DFT (r2SCAN) predicts that nickel replacing zinc (site 2 of 3) in Sn3AlZn4Ba2 (C222) (1 in 12) has a lattice constant a of 6.556 Å, a lattice constant b of 6.559 Å, a lattice constant c of 11.34 Å, a mean distance from the doped site to its 4 nearest neighbours of 2.610 Å and a change in volume per atom of -1.117 %.

vdW-DF-C09 gives a film with its surfaces parallel to the (10-10) planes of SnCo (about 10 Å thick, with Si for the outermost Sn) a calculated band gap of 0.0 eV.

PBEsol+D3(BJ) gives a film with its surfaces parallel to the (100) planes of ZnSr2PAs (about 14 Å thick (on the ordered crystal's own axes)) an electron affinity of 2.6 eV.

PBEsol+SOC predicts that phosphorus replacing oxygen (4-fold site) in Ta2Ba4O9 (P63/m) (1 in 18) has a net spin moment of the cell of 1.001 μB and a largest orbital moment on one atom, in size of 0.005 μB.

rVV10 predicts that CrInS3 (Cmc21) has a mean electron mass of 1.04 m_e.

In the lab, undoped GaSe (P63/mmc) shows a band gap of 2.0 eV. RS-DDH gives sodium replacing selenium in beta-GaSe (P63/mmc) (1 in 16) (remark: doubtful) a calculated widest gap near the Fermi level of 0.472 eV, a net spin moment of the cell of 0.500 μB and a largest spin moment on one atom of 0.049 μB.

DFT (LDA) gives the (11-20) surface of Al2BPAs2 (P3m1) (5.6 Å film) an ionization energy of 4.9 eV.

hybrid DFT (HSE06) predicts that Ca3AsP2 (P-62m) has a calculated widest gap near the Fermi level of 0.899 eV and a calculated gap between filled and empty levels of 0.899 eV.

hybrid DFT (HSE06) gives AsSe (Fm-3m) a density of states within about 0.4 eV of the Fermi level of 0.491 states/eV per atom.

HSE12s gives a film with its surfaces parallel to the (100) planes of ZnAuNi2 (about 8 Å thick (on the ordered crystal's own axes)) a calculated band gap of 0.0 eV.

DFT (PBEsol) predicts that a (100) film of Ta4WC5 (about 14 Å thick ({211} on the underlying cubic axes)) has a work function of 4.3 eV.

hybrid DFT (HSE06) predicts that Y4SeS3Te2 (C2) has a shear modulus (Hill average) of 23.74 GPa, a Young's modulus (Hill average) of 61.16 GPa, an energy of mixing from Y2Se2Te and Y2S2Te in the Immm structure of 4.484 meV/atom, a Poisson's ratio (Hill average) of 0.288, a longitudinal speed of sound in a polycrystal of 4.327 km/s and a transverse speed of sound in a polycrystal of 2.362 km/s.

DFT (PBEsol) predicts that Ag substituting for Nb in Nb3S4 (P63/m) (1 in 12) has a substitution energy of 3.3 eV.

DFT (r2SCAN) gives a neutral Ge-on-Si antisite (site 1 of 7) in Ge3Si7C2 (P3m1) (36-atom cell) a mean outward shift of the defect site's first shell of neighbours of 0.037 Å and a largest shift of a host atom of 0.046 Å.

DFT (PBEsol) predicts that the Pt5YMg4 (110) surface (P4/mmm) (9.4 Å film) has a calculated band gap of 0.0 eV.

DFT (PBEsol) gives Zn3MgSe3Te (P3m1) a volume of 25 Å³/atom.

vdW-DF-cx gives Pb substituting for Al in Hf2ZrAl (P4/mmm) (1 in 8) a density of states within about 0.4 eV of the Fermi level of 0.858 states/eV per atom.

MS-PBEl gives ZnCoSb (F-43m) a density of states within about 0.4 eV of the Fermi level of 0.720 states/eV per atom.

hybrid DFT (HSE06) gives the (100) surface of Co4Ni5 (I4/mmm) (3.7 Å film) a density of states within about 0.2 eV of the Fermi level of 0.168 states/eV per atom, a spin polarisation near the Fermi level of 46.93 % and a largest spin moment on one atom of 2.166 μB.

DFT (PBEsol) predicts that the (110) surface of TlTaF6 (Fm-3m) (10.0 Å film) has a surface energy of 0.1 J/m2.

GAM predicts that FeCsF4 (P4/nmm) (remark: not the ground state) has a calculated widest gap near the Fermi level of 0.975 eV and a calculated gap between filled and empty levels of 0.975 eV.

mBEEF gives Ru substituting for Al (site 1 of 3) in WAl5 (P6322) (1 in 40) a density of states within about 0.4 eV of the Fermi level of 0.286 states/eV per atom.

SCAN+rVV10 gives neutral antisite zinc on the tantalum sublattice in ZnMn4Ta (F-43m) (24-atom cell, from the pure elements) (remark: doubtful: it includes the strain energy of another functional's geometry) a defect formation energy of 1.9 eV.

DFT (r2SCAN) predicts that gallium replacing boron in RuB2 (Pmmn) (1 in 16) has a density of states within about 0.4 eV of the Fermi level of 0.247 states/eV per atom.